{"compound": "TaWMo", "space_group": "Fmm2", "system": "(010) surface, 11.3 Å film", "method": "DFT (PBEsol)", "surface energy [J/m2]": 3.14}
{"compound": "ordered In0.75Ga0.25S", "space_group": "Cm", "system": "atomically thin sheet, 1 ML", "method": "HSE06@PBE", "remark": "doubtful", "EA [eV]": 4.30}
{"compound": "zinc-blende CdSe", "space_group": "F-43m", "system": "(110) surface, 10.8 Å film", "experiment": "CdSe (P63mc): electron affinity 4.95 eV (approximate value)", "method": "PBE+D4", "EA [eV]": 4.42}
{"compound": "(0001) alpha-Ga2O3 surface", "space_group": "R-3c", "system": "film thickness 6.7 Å", "experiment": "bulk Ga2O3 (α (corundum), R-3c): smallest direct gap 5.3 eV", "method": "HSE06@PBE", "theoretical lowest direct band-gap energy E_dir [eV]": 4.991}
{"compound": "ordered Cd0.8Hg0.2Te", "space_group": "Imm2", "method": "MACE-MPA-0+D3(BJ) (machine-learned potential)", "incompressibility [GPa]": 39}
{"compound": "W2P3N", "space_group": "Cm", "method": "DFT (r2SCAN)", "Hill shear modulus [GPa]": 98.89, "isotropic Young's modulus in the Voigt–Reuss–Hill (VRH) scheme [GPa]": 253.9, "highest Γ-point phonon frequency of the simulation cell [cm-1]": 687.9, "energy relative to the composition-weighted average of WN2 and WP2 in their P-6m2 forms [meV/atom]": 161.8, "VRH Poisson's ratio": 0.284, "polycrystalline P-wave velocity [km/s]": 6.026}
{"compound": "LaCu2InO4", "space_group": "C2/m", "method": "DFT (r2SCAN)", "remark": "without LO-TO splitting", "highest-frequency Γ mode without LO–TO splitting [cm-1]": 664}
{"compound": "WTi3C4", "space_group": "R-3m", "system": "neutral C vacancy (next to 3 Ti and 3 W), 32-atom cell", "method": "DFT (PBE)", "near-Fermi-level density of states (DOS, window half-width ≈ 0.4 eV) [states/eV per atom]": 0.278}
{"compound": "ordered Hf0.25Zr0.25Ti0.5GeSi", "space_group": "C2", "method": "PET-OMAD-S (machine-learned potential)", "V/N [Å3/atom]": 15.8}
{"compound": "Hf3Co2Si3", "space_group": "Cmcm", "method": "DFT (r2SCAN)", "a-axis lattice constant [angstrom]": 3.800, "lattice constant b [angstrom]": 9.900, "length of lattice vector c [angstrom]": 12.71, "D_calc [g/cm3]": 10.24, "mean NN distance [angstrom]": 2.433, "average distance from Co to its 4 nearest neighbors [angstrom]": 2.302}
{"compound": "(010) MgCd2SeTe2 surface", "space_group": "Cm", "system": "film thickness 11.2 Å", "method": "DFT (r2SCAN)", "surface energy [J/m2]": 0.33}
{"compound": "TaS2", "space_group": "R-3m", "system": "atomically thin sheet, 1 ML", "method": "vdW-DF2", "near-Fermi-level density of states (DOS, window half-width ≈ 0.2 eV) [states/eV per atom]": 0.655}
{"compound": "(110) AgNiCuAl surface", "space_group": "P4mm", "system": "film thickness 6.2 Å", "method": "DFT (r2SCAN)", "remark": "doubtful", "near-Fermi-level density of states (DOS, window half-width ≈ 0.2 eV) [states/eV per atom]": 0.468}
{"compound": "Cs2NaFeF6", "space_group": "Fm-3m", "method": "DFT (PBE)", "theoretical E_gap [eV]": 1.87}
{"compound": "Ba2PbAs2", "space_group": "Cmc2_1", "method": "MACE-MPA-0 (machine-learned potential)", "ΔH_f [eV/atom]": -0.83}
{"compound": "face-centered cubic Ag", "experiment": "volume 16.87 Å³/atom (diffraction)", "method": "SevenNet-0 (machine-learned potential)", "V/N [Å3/atom]": 18.1}